IrPdSi2 (P4/mmm) was studied in PET-OMat-S (machine-learned potential), where its shear modulus (Hill average) equals 13.23 GPa, its Young's modulus (Hill average) equals 38.73 GPa, its elastic constant C11 equals 217.4 GPa, its elastic constant C12 equals 164.2 GPa, its elastic constant C13 equals 157.7 GPa and its elastic constant C33 equals 212.1 GPa. Within PET-OMAD-S (machine-learned potential), MoSiC2 (R3m) is found to have a shear modulus (Hill average) of 83.34 GPa, a Young's modulus (Hill average) of 221.4 GPa, an elastic constant C11 of 331.9 GPa, an elastic constant C12 of 132.8 GPa, an elastic constant C13 of 147.7 GPa and an elastic constant C33 of 430.5 GPa. Within PBEsol, ordered AlP0.5Sb0.5 (P-4m2) (uniaxially strained by +2% along [100]) is found to have a shear modulus (Hill average) of 35.83 GPa, a Young's modulus (Hill average) of 90.72 GPa, an energy relative to the unstrained cell of 2.883 meV/atom, a uniaxial stress, positive in tension of 1.873 GPa and a Poisson's ratio (Hill average) of 0.266. Within PBEsol, In2AlP2Sb (P3m1) is found to have a shear modulus (Hill average) of 26.83 GPa, a Young's modulus (Hill average) of 69.92 GPa, an elastic constant C11 of 97.72 GPa, an elastic constant C12 of 40.67 GPa, an elastic constant C13 of 35.06 GPa and an elastic constant C33 of 115.9 GPa. potassium chloride was studied in PBE, where its shear modulus (Hill average) equals 9.42 GPa, its Young's modulus (Hill average) equals 23.85 GPa, its elastic constant C11 equals 38.05 GPa, its elastic constant C12 equals 6.35 GPa and its elastic constant C44 equals 6.56 GPa. In experiments on it, the shear modulus is 9.44 GPa (rock salt, 295 K, Hill average from single-crystal elastic constants, ultrasonic pulse), the Young's modulus is 24 GPa (298 K, forged single crystal), the C11 is 40.9 GPa (single crystal, 298 K), the C12 is 6.6 GPa (300 K) and the C44 is 6.2 GPa (rock-salt, single crystal, 293 K). NiRhAl2 (P4/mmm) was studied in PET-OMat-S (machine-learned potential), where its shear modulus (Hill average) equals 73.53 GPa, its Young's modulus (Hill average) equals 193.1 GPa, its elastic constant C11 equals 240.1 GPa, its elastic constant C12 equals 125.3 GPa, its elastic constant C13 equals 152.9 GPa and its elastic constant C33 equals 208.6 GPa. ScNi2Si2 (Fmmm) was studied in PET-OMAD-S (machine-learned potential), where its shear modulus (Hill average) equals 56.21 GPa, its Young's modulus (Hill average) equals 149.6 GPa, its Poisson's ratio (Hill average) equals 0.331, its longitudinal speed of sound in a polycrystal equals 6.444 km/s, its transverse speed of sound in a polycrystal equals 3.240 km/s and its elastic Debye temperature equals 453.7 K. ZrCO4 (I41/amd) was studied in PET-OMAD-S (machine-learned potential), where its shear modulus (Hill average) equals 116.8 GPa, its Young's modulus (Hill average) equals 296.7 GPa, its elastic constant C11 equals 387.8 GPa, its elastic constant C12 equals 27.20 GPa, its elastic constant C13 equals 159.9 GPa and its elastic constant C33 equals 572.3 GPa. ordered Zn0.25Cd0.75Te (P-43m) was studied in PBEsol, where its shear modulus (Hill average) equals 15.91 GPa, its Young's modulus (Hill average) equals 42.61 GPa, its highest zone-centre vibration of the computed cell equals 168.9 cm⁻¹, its energy of mixing from CdTe and ZnTe in the F-43m structure equals 6.781 meV/atom, its Poisson's ratio (Hill average) equals 0.339 and its longitudinal speed of sound in a polycrystal equals 3.355 km/s. Mg8PbGe3 (Pm-3m) was studied in PBEsol, where its shear modulus (Hill average) equals 37.27 GPa, its Young's modulus (Hill average) equals 89.28 GPa, its highest zone-centre vibration of the computed cell equals 319.6 cm⁻¹, its energy of mixing from Mg2Pb and Mg2Ge in the Fm-3m structure equals 16.9 meV/atom, its Poisson's ratio (Hill average) equals 0.198 and its longitudinal speed of sound in a polycrystal equals 5.112 km/s. Al4SbAs3 (P-43m) was studied in PET-OMAD-S (machine-learned potential), where its shear modulus (Hill average) equals 34.09 GPa, its Young's modulus (Hill average) equals 86.46 GPa, its highest zone-centre vibration of the computed cell equals 374.9 cm⁻¹, its energy of mixing from AlAs and AlSb in the F-43m structure equals 21.96 meV/atom, its Poisson's ratio (Hill average) equals 0.268 and its Vickers hardness (empirical estimate) equals 5.148 GPa. Mg3PbSe4 (Pm-3m) was studied in PET-OMAD-S (machine-learned potential), where its shear modulus (Hill average) equals 32.68 GPa, its Young's modulus (Hill average) equals 81.61 GPa, its highest zone-centre vibration of the computed cell equals 167.3 cm⁻¹, its energy of mixing from PbSe and MgSe in the Fm-3m structure equals 99.54 meV/atom, its Poisson's ratio (Hill average) equals 0.248 and its longitudinal speed of sound in a polycrystal equals 4.244 km/s. Within SevenNet-l3i5 (machine-learned potential), GaBP2 (P3m1) is found to have a shear modulus (Hill average) of 44.39 GPa, a Young's modulus (Hill average) of 115.2 GPa, an elastic constant C11 of 131.6 GPa, an elastic constant C12 of 69.41 GPa, an elastic constant C13 of 57.89 GPa and an elastic constant C33 of 242.6 GPa. Within PBEsol, InBPSb (P3m1) is found to have a shear modulus (Hill average) of 47.45 GPa, a Young's modulus (Hill average) of 118.2 GPa, an elastic constant C11 of 145.2 GPa, an elastic constant C12 of 42.82 GPa and an elastic constant C13 of 29.87 GPa. Within PBEsol, ordered TaAs0.5P0.5 (Pc) is found to have a shear modulus (Hill average) of 116.8 GPa, a Young's modulus (Hill average) of 294.5 GPa, a highest zone-centre vibration of the computed cell of 388.6 cm⁻¹, an energy of mixing from TaP and TaAs in the I41md structure of 18.97 meV/atom, a Poisson's ratio (Hill average) of 0.261 and a longitudinal speed of sound in a polycrystal of 5.498 km/s. PtCu2Al (P-3m1) was studied in PET-MAD-S 1.6 (machine-learned potential), where its shear modulus (Hill average) equals 66.24 GPa, its Young's modulus (Hill average) equals 173.2 GPa, its elastic constant C11 equals 238.8 GPa, its elastic constant C12 equals 111.1 GPa, its elastic constant C13 equals 95.01 GPa and its elastic constant C33 equals 272.9 GPa. Within PBEsol, wurtzite BP (P63mc) is found to have a shear modulus (Hill average) of 163.7 GPa, a Young's modulus (Hill average) of 371.8 GPa, an elastic constant C11 of 412.7 GPa, an elastic constant C12 of 63.26 GPa and an elastic constant C13 of 28.32 GPa. In the lab, BP (F-43m) shows a shear modulus of 136 GPa and a Young's modulus of 362 GPa (polycrystal, nanoindentation). SiGe (P-3m1) was studied in PBEsol, where its shear modulus (Hill average) equals 52.62 GPa, its Young's modulus (Hill average) equals 129.7 GPa, its elastic constant C11 equals 158.3 GPa, its elastic constant C12 equals 50.47 GPa, its elastic constant C13 equals 30.54 GPa and its elastic constant C33 equals 187.0 GPa. Within SevenNet-l3i5 (machine-learned potential), Zr2TaC2N (P-3m1) is found to have a shear modulus (Hill average) of 131.7 GPa, a Young's modulus (Hill average) of 336.7 GPa, an elastic constant C11 of 422.6 GPa, an elastic constant C12 of 167.1 GPa, an elastic constant C13 of 173.2 GPa and an elastic constant C33 of 403.9 GPa. Within PET-OMAD-S (machine-learned potential), Na2IBr (P4/mmm) is found to have a shear modulus (Hill average) of 10.18 GPa, a Young's modulus (Hill average) of 25.66 GPa, a highest zone-centre vibration of the computed cell of 163.9 cm⁻¹, an energy of mixing from NaI and NaBr in the Fm-3m structure of 19.25 meV/atom, a Poisson's ratio (Hill average) of 0.261 and a longitudinal speed of sound in a polycrystal of 2.983 km/s. Within SevenNet-0 (machine-learned potential), NiAs-type scandium monotelluride is found to have a shear modulus (Hill average) of 23.81 GPa, a Young's modulus (Hill average) of 63.59 GPa, an elastic constant C11 of 77.74 GPa, an elastic constant C12 of 47.82 GPa, an elastic constant C13 of 58.99 GPa and an elastic constant C33 of 109.9 GPa. B1 yttrium arsenide was studied in PET-OMat-S (machine-learned potential), where its shear modulus (Hill average) equals 48.53 GPa, its Young's modulus (Hill average) equals 119.4 GPa, its elastic constant C11 equals 173.6 GPa, its elastic constant C12 equals 23.72 GPa, its elastic constant C44 equals 36.02 GPa and its Poisson's ratio (Hill average) equals 0.230. InAl2P2As (P3m1) was studied in PET-OMAD-S (machine-learned potential), where its shear modulus (Hill average) equals 33.76 GPa, its Young's modulus (Hill average) equals 87.50 GPa, its elastic constant C11 equals 120.8 GPa, its elastic constant C12 equals 49.30 GPa, its elastic constant C13 equals 40.94 GPa and its elastic constant C33 equals 139.7 GPa. Within PET-OMAD-S (machine-learned potential), CsCl-type AuMg is found to have a shear modulus (Hill average) of 31.74 GPa, a Young's modulus (Hill average) of 84.75 GPa, an elastic constant C11 of 104.0 GPa, an elastic constant C12 of 76.35 GPa, an elastic constant C44 of 54.80 GPa and a Poisson's ratio (Hill average) of 0.335. elpasolite K2NaInF6 was studied in PET-OMAD-S (machine-learned potential), where its shear modulus (Hill average) equals 21.38 GPa, its Young's modulus (Hill average) equals 54.57 GPa, its elastic constant C11 equals 84.55 GPa, its elastic constant C12 equals 18.57 GPa, its elastic constant C44 equals 15.89 GPa and its Poisson's ratio (Hill average) equals 0.276. Within PBEsol, B1 barium telluride (under an applied pressure of 2 GPa) is found to have a shear modulus (Hill average) of 19.49 GPa, a Young's modulus (Hill average) of 50.44 GPa, an elastic constant C11 of 101.5 GPa, an elastic constant C12 of 10.52 GPa and an elastic constant C44 of 10.13 GPa. Within PET-OMAD-S (machine-learned potential), TaSiC2 (P-4m2) is found to have a shear modulus (Hill average) of 70.44 GPa, a Young's modulus (Hill average) of 189.5 GPa, an elastic constant C11 of 342.5 GPa, an elastic constant C12 of 104.7 GPa, an elastic constant C13 of 156.6 GPa and an elastic constant C33 of 315.2 GPa. L10 PtZn (P4/mmm) (under an applied pressure of 2.5 GPa) was studied in PET-OMAD-S (machine-learned potential), where its shear modulus (Hill average) equals 70.94 GPa, its Young's modulus (Hill average) equals 190.3 GPa, its elastic constant C11 equals 320.3 GPa, its elastic constant C12 equals 122.5 GPa, its elastic constant C13 equals 167.9 GPa and its elastic constant C33 equals 243.3 GPa. LiBaSb (P63/mmc) was studied in PET-OMAD-S (machine-learned potential), where its shear modulus (Hill average) equals 23.40 GPa, its Young's modulus (Hill average) equals 56.03 GPa, its elastic constant C11 equals 67.93 GPa, its elastic constant C12 equals 15.28 GPa, its elastic constant C13 equals 18.21 GPa and its elastic constant C33 equals 43.13 GPa. Within PET-OMat-S (machine-learned potential), TaNbMo (P3m1) is found to have a shear modulus (Hill average) of 51.15 GPa, a Young's modulus (Hill average) of 141.5 GPa, an elastic constant C11 of 272.2 GPa, an elastic constant C12 of 174.5 GPa, an elastic constant C13 of 172.7 GPa and an elastic constant C33 of 238.9 GPa. Within PBEsol, K2HI (P4/mmm) is found to have a shear modulus (Hill average) of 7.04 GPa, a Young's modulus (Hill average) of 17.77 GPa, a highest zone-centre vibration of the computed cell of 332.8 cm⁻¹, a Poisson's ratio (Hill average) of 0.263, a longitudinal speed of sound in a polycrystal of 3.074 km/s and a transverse speed of sound in a polycrystal of 1.743 km/s. cubic lithium antimonide (under an applied pressure of 4.5 GPa) was studied in PBEsol, where its shear modulus (Hill average) equals 37.00 GPa, its Young's modulus (Hill average) equals 89.16 GPa, its elastic constant C11 equals 71.37 GPa, its elastic constant C12 equals 39.88 GPa and its elastic constant C44 equals 64.75 GPa.